Simulation summary

crystal & symmetry & system & experiment & method & remark & result \\
\hline
Fe3CoB2 & Fmm2 & - & - & DFT-LDA & - & E_form -0.4 eV atom⁻¹ \\
vacancy-ordered double perovskite cesium hexachloroplatinate & Fm-3m & - & a = 10.19 Å (cubic, powder X-ray diffraction), density 4.197 g/cm³ & GGA-PBEsol & - & lattice parameter along the a axis 10.20 Å; ρ 4.221 g/cm^3; average nearest-neighbor distance 2.609 Å; Cs–neighbour distance averaged over the 12 closest atoms 3.612 Å \\
(001) pyrite-type germanium dioxide surface & - & 7.1 Å thick film & - & MACE-MPA-0 (machine-learned potential) & - & surface energy per unit area 1.2 J/m2 \\
(11-20) Cd2PCl surface & R3m & 8.6 Å thick film & - & r²SCAN+D4 & - & electron affinity (EA) 4.2 eV \\
diamond cubic Si & Fd-3m & - & bulk modulus 99 GPa (diamond) & SCAN & - & bulk modulus B 100 GPa \\
NaS & P31m & neutral S vacancy (site 2 of 2), 36-atom cell, S-rich & - & GGA-PBE & - & ΔEf 0.6 eV \\
Ge4Si3C & P3m1 & - & - & GFN1-xTB (tight binding) & - & D(E) averaged from about 0.4 eV below to about 0.4 eV above EF 0.106 states/eV per atom \\
3R-tungsten disulfide & R3m & - & volume 17.74 Å³/atom (diffraction) & MACE-MPA-0+D3(BJ) (machine-learned potential) & - & volume per atom 18 Å³/atom \\
In6Ga6P9SbAs2 & Pm & - & - & DFT-LDA & doubtful: it includes the strain energy of another functional's geometry & ΔE_mix vs. Pmm2 In2Ga2P3As and Pmm2 In2Ga2P3Sb 2.302 meV per atom \\
collapsed tetragonal CaFe2As2 & I4/mmm & (101) surface, 3.7 Å film & - & GGA-PBEsol & doubtful & electron affinity (EA) 4.5 eV \\
WSSe & R3m & nanosheet, 2L & WSSe (R3m): optical gap 1.77 eV (film, 1 layer, 295 K, micro-photoluminescence peak) & DFT-LDA & - & calculated VBM–CBM gap 1.0 eV \\
Bi2Sb4Se3Te6 & C2/m & - & - & PET-OMat-S+D3(BJ) (machine-learned potential) & without LO-TO splitting & highest Γ-point phonon frequency 171 cm⁻¹ \\
PdSeS & Pca21 & neutral O interstitial, 24-atom cell & - & mBJ & - & calculated electronic gap between occupied and empty levels 0.186 eV \\
InTe (indium monotelluride) & R3m & nanosheet, 2L & - & r²SCAN+D3(BJ) & - & directionally averaged hole effective mass (harmonic mean) 1.298 mₑ \\
YScF6 & Fm-3m & titanium at the yttrium position, 1 of 4 replaced & - & r²SCAN & - & net spin magnetization integrated over the cell 1 μ_B; highest spin magnetic moment among all atomic sites 0.898 μ_B \\
AlInGa6Sb6As2 & Imm2 & - & - & r²SCAN+rVV10 & - & E_form -0.2 eV atom⁻¹ \\
NbWS4 & P-6m2 & neutral W vacancy, 24-atom cell, from the pure elements & - & PET-OMat-S (machine-learned potential) & doubtful: it includes the strain energy of another functional's geometry & ΔEf 6.1 eV \\
Bi2Sb2Se3S3 & Cm & - & - & PBE0@PBE & - & calculated VBM–CBM gap 0.6 eV \\
(101) MnFe surface & P4/mmm & 7.9 Å thick film & - & DFT-LDA & doubtful & workfunction 5.3 eV \\
wolframite-type ScNbO4 & P2/c & (001) surface, 7.6 Å film & - & GGA-PBE & - & electron affinity (EA) 3.7 eV \\
Ga3Al3P2As4 & P3m1 & - & - & GGA-PBEsol & - & E_form -0.4 eV atom⁻¹ \\
(110) TaCo2Al surface & P4/mmm & 3.9 Å thick film & - & r²SCAN & - & workfunction 4.4 eV \\
BiTeCl (bismuth tellurochloride) & P63mc & nanosheet, 3L & - & PBE+D3(BJ) & - & cleavage energy Ecl 0.4 J/m2 \\
Li2O & Fm-3m & (110) surface, 14.7 Å film & - & GGA-PBE & - & ionization potential (IP) 4.9 eV \\